Simulation summary

| Compound | Symmetry | Case | Theory | Remark | Volume [Å³ per atom] | expt. |
|---|---|---|---|---|---|---|
| ordered GaP0.5As0.5 | Pmn2_1 | - | PET-OMat-S (machine-learned potential) | - | 22.3 | - |
| ZrSnS4 | Imma | - | MACE-MPA-0 (machine-learned potential) | - | 24.3 | - |
| In3GaAl2P6 | P3m1 | - | LDA | - | 22.4 | - |
| SnPbCa2O6 | Pmm2 | - | MACE-MPA-0 (machine-learned potential) | - | 15.8 | - |
| Pt | - | +2.4% (111) biaxial strain | BLYP | - | 16.8 | unstrained Pt (Fm-3m): volume 15.09 Å³/atom (diffraction) |
| FeKSSe | Cc | +2.4% (001) biaxial strain | MACE-MPA-0 (machine-learned potential) | not the ground state | 26.2 | - |
| CuPt-ordered Ga2AsSb | R3m | - | GGA-PBE | - | 26.9 | - |
| ordered Si0.5Sn0.5 | Cm | - | GGA-PBEsol | - | 26.7 | - |
| PbBeSTe | R3m | uniaxial strain ∥ [11-20]: -1.2% | rev-vdW-DF2 | - | 23.2 | - |
| CaGaGeH | P3m1 | -1% biaxial strain in the (0001) plane | GGA-PBE | - | 17.7 | unstrained CaGaGeH (P3m1): volume 17.90 Å³/atom (diffraction) |
| L12 Fe3Pt | Pm-3m | -2% uniaxial strain along [001] | PET-OMat-S (machine-learned potential) | - | 13.0 | unstrained Fe3Pt (Pm-3m): volume 12.97 Å³/atom (diffraction) |
| Bi3Sb | Cm | - | optB88-vdW | - | 37.1 | - |
| PdCuSn8 | C222 | - | PET-MAD-S 1.6 (machine-learned potential) | - | 24.1 | - |
| GeO2 | I-4m2 | - | PBE+D3(BJ) | - | 17.0 | GeO2 (P42/mnm): volume 9.20 Å³/atom (diffraction) |
| TiNbO4 | Cmmm | - | r²SCAN | - | 11.1 | - |
| thortveitite-type V2Zn2O7 | - | - | CHGNet 0.3.0 (machine-learned potential) | doubtful: it relaxed to a cell whose proportions differ from the given one's by over 8% | 12.7 | volume 12.71 Å³/atom (diffraction) |
| AlNiY2O6 | R-3 | +2% (0001) biaxial strain | SevenNet-0 (machine-learned potential) | - | 11.1 | - |
| CoPt | C2/m | - | GGA-PBE | - | 13.5 | CoPt (P4/mmm): volume 13.34 Å³/atom (diffraction) |
| PtW3 | Pm-3m | - | GGA-PBEsol | - | 15.4 | - |
| ReNbS4 | P-6m2 | at 6 GPa | optB88-vdW | - | 17.3 | - |
| HfSi2 | Fm-3m | - | AM05 | - | 19.6 | HfSi2 (Cmcm): volume 16.23 Å³/atom (diffraction) |
| NbTiCN | P4/mmm | - | MACE-MPA-0 (machine-learned potential) | - | 10.4 | - |
| ordered GaP0.8As0.2 | I-4m2 | - | AM05 | - | 21.0 | - |
| Sc2S3 | C2/m | uniaxial strain ∥ [010]: -0.5% | GGA-PBE | - | 21.3 | - |